{"compound": "BaPO3F (barium monofluorophosphate)", "space_group": "No. 62", "method": "r2SCAN+rVV10", "cell volume per atom [Å³ per atom]": 14.8}
{"compound": "RbMnCl2F", "space_group": "No. 160", "method": "r2SCAN+rVV10", "cell volume per atom [Å³ per atom]": 23.9}
{"compound": "SrU2S4", "space_group": "No. 122", "method": "DFT-PBE", "cell volume per atom [Å³ per atom]": 21.8}
{"compound": "Li2CoW2O8", "space_group": "P-1", "method": "r2SCAN+U", "cell volume per atom [Å³ per atom]": 10.4, "experiment": "volume = 10.49 Å³/atom (diffraction)"}